Q: What does HSE06 give for the La-Li-Zn-Al compound LaLiZn2Al (Imm2, No. 44) (in the LaPdZn2Al lattice)?
A: The average DOS within approximately ±0.2 eV of the Fermi level is 0.693 states/eV per atom.

Q: What does AM05 give for In2AlN2Sb (P3m1) (remark: doubtful)?
A: The average DOS within approximately ±0.4 eV of the Fermi level is 0.185 states/eV per atom.

Task: estimate the HSEsol+SOC result for the Ag-Au compound Ag2Au (I4/mmm, No. 139).
Answer: atomic volume 16.8 Å3/atom

Task: estimate the r2SCANh result for Cd5S3Te2 (I-4m2).
Answer: computed minimum direct energy gap 1.427 eV

Q: What does HSE06 give for Cu2S2Se2SnZn (Cmm2, No. 35)?
A: The maximum phonon frequency at Γ (simulation cell) is 322.9 cm^-1 and the energy of mixing ΔE_mix (reference states: Cu2ZnSnS4 and Cu2ZnSnSe4, both in space group P-42m) is 6.847 meV/atom.

Q: What does r2SCAN+SOC give for the titanium gallium silicide TiGaSi (Cmcm, No. 63)?
A: The average DOS within approximately ±0.2 eV of the Fermi level is 0.488 states/eV per atom.

Task: estimate the WC result for the gold aluminum selenide AuAlSe2 (C2/c, No. 15).
Answer: computed bandgap energy 0.73 eV

Task: estimate the EAM (force field) result for the Ta-W compound TaW3 (P4/mmm, No. 123).
Answer: atomic volume 16.3 Å3/atom

In the lab, MgMoO4 (C2/m) shows an optical gap of 4.97 eV (the energy at which the edge's Urbach tails converge, from 100 to 500 K, by optical absorption, on a single crystal).
Q: What does HSE06 give for wolframite-type MgMoO4 (P2/c) (-3.6% biaxial strain in the (001) plane)?
A: The computed bandgap energy is 3.94 eV.

Task: estimate the PBEsol result for MoCuAl4 (I4/mmm).
Answer: room-temperature resistivity 10.7 uOhm cm

Task: estimate the MACE-MPA-0+D3(BJ) (machine-learned potential) result for AcZn2VN4 (I-42m).
Answer: heat of formation -0.75 eV/atom

Task: estimate the LDA result for the ruthenium silicide Ru3Si (P4/mmm, No. 123).
Answer: atomic volume 12.6 Å3/atom

Q: What does HSE06 give for Br3ClNaOV (P1, No. 1)?
A: The computed minimum direct energy gap is 1.746 eV.

Task: estimate the SevenNet-0 (machine-learned potential) result for Ga2Al3As5 (Cm) (-2.4% uniaxial strain along [100]).
Answer: strain energy per atom 4.000 meV/atom and uniaxial stress (+ tensile, − compressive) -2.242 GPa

Q: What does PBEsol give for the rubidium chromium fluoride RbCrF6 (R-3, No. 148) ((0001) biaxial strain, ε∥ = -3.6%, ε⊥ = 0)?
A: The computed bandgap energy is 0.00 eV.

Experimentally, unstrained Se (P3221) has a volume of 27.10 Å³/atom (diffraction).
Q: What does r2SCAN+D3(BJ) give for trigonal Se (P3_121, No. 152) (under biaxial strain of -3% in the (10-10) plane)?
A: The atomic volume is 26.8 Å3/atom.

Task: estimate the PBEsol result for SSe2Sn4Te (P4mm, No. 99).
Answer: computed bandgap energy 0.00 eV

Q: What does optPBE-vdW give for the barium hafnium nitride BaHfN2 (P4/nmm, No. 129)?
A: The atomic volume is 18.2 Å3/atom.

Task: estimate the PBEsol result for the silver gallium aluminum selenide Ag2GaAlSe4 (I-42m, No. 121) (remark: doubtful: the gap is so narrow that the bands may be inverted).
Answer: effective mass of electrons 0.05 m₀

Task: estimate the PET-MAD-S 1.6+D3(BJ) (machine-learned potential) result for Zn4S2SeTe (Pm) (+1.6% uniaxial strain along [100]).
Answer: atomic volume 22.3 Å3/atom

Task: estimate the r²SCAN result for Cl2I4Rb2Zr (C2/m, No. 12) (under biaxial strain of +1.5% in the (001) plane).
Answer: lowest zone-center optical phonon frequency (negative if imaginary) 10.40 cm^-1

Q: What does PET-OMAD-S (machine-learned potential) give for the lutetium niobium sulfide LuNbS4 (I4_1/a, No. 88)?
A: The maximum phonon frequency at Γ (simulation cell) is 400.3 cm^-1.

Task: estimate the LDA result for the Pt-Cu compound PtCu3 (Pmmm, No. 47).
Answer: average DOS within approximately ±0.2 eV of the Fermi level 0.344 states/eV per atom and average Fermi velocity 6.821 10⁵ m/s

Q: What does PET-MAD-S 1.6 (machine-learned potential) give for the potassium strontium tin telluride K2SrSnTe4 (I-42m, No. 121) (remark: without LO-TO splitting)?
A: The highest phonon wavenumber at q = 0 (without LO–TO splitting) is 177 cm^-1.

Q: What does PET-OMAD-S+D3(BJ) (machine-learned potential) give for AsB4PSb2 (R3m, No. 160) (+0.5% uniaxial strain parallel to [11-20])?
A: The lowest zone-center optical phonon frequency (negative if imaginary) is 74.88 cm^-1.

Q: What does r²SCAN give for AgClSrTe (P4/nmm, No. 129) (remark: without LO-TO splitting)?
A: The highest phonon wavenumber at q = 0 (without LO–TO splitting) is 236 cm^-1.

Task: estimate the r²SCAN result for AlGaIr4Y2Zr2 (C222, No. 21).
Answer: average DOS within approximately ±0.4 eV of the Fermi level 0.657 states/eV per atom and maximum phonon frequency at Γ (simulation cell) 356.6 cm^-1

Q: What does r²SCAN give for the beryllium zinc telluride BeZn5Te6 (P3m1, No. 156)?
A: The heat of formation is -0.53 eV/atom.

Task: estimate the PBEsol result for thortveitite-type Co2O7P2.
Answer: lowest zone-center optical phonon frequency (negative if imaginary) 59.90 cm^-1

Task: estimate the rev-vdW-DF2 result for CsAgPtF6 (P312) (remark: doubtful).
Answer: effective mass of electrons 3.43 m₀

Task: estimate the optB88-vdW result for Cs2NaLiTeSe (I212121).
Answer: harmonic average of the effective mass of holes over crystal directions 0.921 m₀

Q: What does PBEsol give for the Sr-Ni-Au-Zn compound Sr2Ni3AuZn4 (Amm2, No. 38)?
A: The heat of formation is -0.22 eV/atom.